Q: What does PBE give for LuFeGaO4 in R3m?
A: The a is 3.422 Å and the lattice parameter c is 25.56 Å.

Q: What does LDA give for FeCo2Pt intermetallic in C2/m?
A: The a is 8.326 Å, the unit cell dimension b is 2.580 Å, the lattice parameter c is 4.397 Å, the ρ is 13.21 g/cm^3, the nearest-neighbor distance averaged over all atoms is 2.474 Å and the β (conventional cell) is 101.0 deg.

Task: estimate the PBE result for Heusler MnNi2Ge.
Answer: a 5.806 Å, ρ 8.312 g/cm^3, nearest-neighbor distance averaged over all atoms 2.514 Å and shortest interatomic distance 2.514 Å
Experimentally, MnNi2Ge (Fm-3m) has a = 5.822 Å (L2_1 Heusler, cubic, 300 K, x-ray diffraction).

Q: What does PBE give for Al-site Cd (CdAl) in InAlAsSb in Pmm2 (x_Cd = 12.5%)?
A: The a is 4.364 Å, the unit cell dimension b is 4.407 Å, the lattice parameter c is 6.233 Å, the average distance from the dopant site to its 4 nearest neighbors is 2.745 Å and the volumetric strain based on volume per atom is 1.053 %.

Task: estimate the r2SCAN result for O substituting for B in Nb3B2 in P4/mbm (1 in 12).
Answer: a 6.213 Å, lattice parameter c 3.299 Å, average distance from the dopant site to its nearest neighbor 2.148 Å and volumetric strain based on volume per atom 0.474 %

Task: estimate the PBE result for the iron nickel boride FeNiB2 in Pmn21.
Answer: a 3.074 Å, unit cell dimension b 5.196 Å, lattice parameter c 3.960 Å, ρ 7.149 g/cm^3, nearest-neighbor distance averaged over all atoms 1.966 Å and shortest interatomic distance 1.846 Å

Task: estimate the PBE result for Ga-site Cd (CdGa) in titanium gallium arsenide Ti2GaAs3 in P-6m2 (1/4 substitution).
Answer: a 3.647 Å, lattice parameter c 10.05 Å, average distance from the dopant site to its 6 nearest neighbors 2.914 Å and volumetric strain based on volume per atom -1.373 %

Q: What does PBEsol give for InAl2P2As in Imm2?
A: The a is 4.000 Å, the unit cell dimension b is 12.04 Å, the lattice parameter c is 5.664 Å, the ρ is 3.721 g/cm^3, the nearest-neighbor distance averaged over all atoms is 2.412 Å and the shortest interatomic distance is 2.368 Å.

Q: What does PBEsol give for W substituting for Nb in NbCoPb in F-43m (1 in 8)?
A: The a is 5.970 Å, the average distance from the dopant site to its 4 nearest neighbors is 2.537 Å and the volumetric strain based on volume per atom is -0.368 %.

Q: What does PBE give for Ga-site Be (BeGa) (site 4 of 7) in Ga7As3PSb3 in P1 (1/14 substitution)?
A: The a is 7.153 Å, the unit cell dimension b is 7.175 Å, the lattice parameter c is 7.187 Å, the average distance from the dopant site to its 4 nearest neighbors is 2.365 Å and the volumetric strain based on volume per atom is -2.323 %.

Q: What does PBEsol give for Cu-site Zn (ZnCu) in Au3CuNi2Sn2 intermetallic in Amm2 (1/4 substitution)?
A: The a is 4.106 Å, the unit cell dimension b is 5.699 Å, the lattice parameter c is 11.19 Å, the average distance from the dopant site to its 10 nearest neighbors is 2.670 Å and the volumetric strain based on volume per atom is 0.686 %.

Task: estimate the PBE result for Fe2Ni intermetallic in I4/mmm.
Answer: a 2.482 Å, lattice parameter c 11.11 Å, ρ 8.263 g/cm^3, nearest-neighbor distance averaged over all atoms 2.482 Å and shortest interatomic distance 2.482 Å

Q: What does PBEsol give for S substituting for N (site 2 of 4) in Ge3Si3N8 in C2 (1 in 16)?
A: The a is 9.568 Å, the unit cell dimension b is 6.755 Å, the lattice parameter c is 6.674 Å, the average distance from the dopant site to its 3 nearest neighbors is 2.188 Å and the volumetric strain based on volume per atom is 5.011 %.

Q: What does PBEsol give for niobium in Im-3m?
A: The a is 3.268 Å, the ρ is 8.840 g/cm^3, the nearest-neighbor distance averaged over all atoms is 2.830 Å and the average distance from Nb to its 8 nearest neighbors is 2.830 Å.
In experiments on it, a = 3.3 Å (body-centred cubic, 300 K, X-ray diffraction) and the density is 8.6 g/cm³ (wire).

Q: What does PBEsol give for Zr4TiC5 in C2/m?
A: The a is 10.79 Å, the unit cell dimension b is 3.261 Å and the lattice parameter c is 7.971 Å.

Q: What does PBEsol give for In-site Zn (ZnIn) (site 2 of 3) in ordered In0.5Al0.5N in P3m1 (x_Zn = 16.7%)?
A: The a is 3.289 Å, the lattice parameter c is 16.08 Å, the average distance from the dopant site to its 4 nearest neighbors is 2.011 Å and the volumetric strain based on volume per atom is -2.756 %.

Task: estimate the PBE result for BaCa3Zn2N4 in Amm2.
Answer: a 5.325 Å, unit cell dimension b 5.383 Å and lattice parameter c 12.71 Å

Q: What does r2SCAN give for Cd3SSe2 in Cm?
A: The a is 15.79 Å, the unit cell dimension b is 4.281 Å and the lattice parameter c is 10.18 Å.

Q: What does r2SCAN give for NiAs-type nickel selenide?
A: The a is 3.653 Å, the lattice parameter c is 5.257 Å, the ρ is 7.525 g/cm^3, the nearest-neighbor distance averaged over all atoms is 2.485 Å and the shortest interatomic distance is 2.485 Å.
In experiments on NiSe (P63/mmc), a = 3.661, c = 5.356 Å (NiAs type, 293 K, X-ray powder diffraction) and the density is 7.2 g/cm³ (hexagonal, 298 K).

Q: What does PBEsol give for ordered ZnSe0.5Te0.5 in P3m1?
A: The a is 4.132 Å, the lattice parameter c is 6.792 Å, the ρ is 5.578 g/cm^3, the nearest-neighbor distance averaged over all atoms is 2.489 Å and the average distance from Se to its 4 nearest neighbors is 2.483 Å.

Task: estimate the r2SCAN result for half-Heusler yttrium platinum bismuthide.
Answer: a 6.705 Å
Measurements on it find a = 6.65 Å (half-Heusler, powder X-ray diffraction).

Task: estimate the PBEsol result for GeSi3 in P1.
Answer: a 3.890 Å, unit cell dimension b 6.732 Å and lattice parameter c 10.28 Å

Task: estimate the PBEsol result for Ta-site Mo (MoTa) in tantalum disilicide in P3112 (1/9 substitution).
Answer: a 4.746 Å, lattice parameter c 6.548 Å, average distance from the dopant site to its 10 nearest neighbors 2.663 Å and volumetric strain based on volume per atom -0.805 %

Task: estimate the PBEsol result for silver indium sulfide in Fdd2 ((110) biaxial strain, ε_∥ = -1%).
Answer: a 8.122 Å, unit cell dimension b 8.292 Å and lattice parameter c 11.23 Å